DFT results

The (11-20) surface of Mg2YPd4Al (R-3m) (4.5 Å film) was studied in PBEsol, where its surface energy per unit area equals 1.21 J/m^2. Within HSE06, Sc substituting for Sn in Sn2TiO4 (P42/mbc) (1 in 8) (remark: doubtful: the k-mesh, or the interpolation on it, may be too coarse) is found to have a theoretical widest DOS gap near the Fermi level EF of 0.701 eV. In experiments on undoped Sn2TiO4 (P42/mbc), the band gap is 1.5 eV (powder, surface photovoltage spectroscopy). Ni6GeTe2 (I4mm) was studied in PBEsol, where its elastic stiffness constant C33 equals 188.5 GPa, its elastic stiffness constant C44 equals 66.21 GPa, its polycrystalline Poisson's ratio ν (Hill average) equals 0.325, its vL (polycrystal) equals 4.814 km/s, its vt (polycrystal) equals 2.451 km/s and its Debye characteristic temperature from elastic data equals 338.8 K. AgZnGaTe3 (010) (Cm) (6.5 Å thick film) was studied in mTASK, where its IP equals 5.20 eV.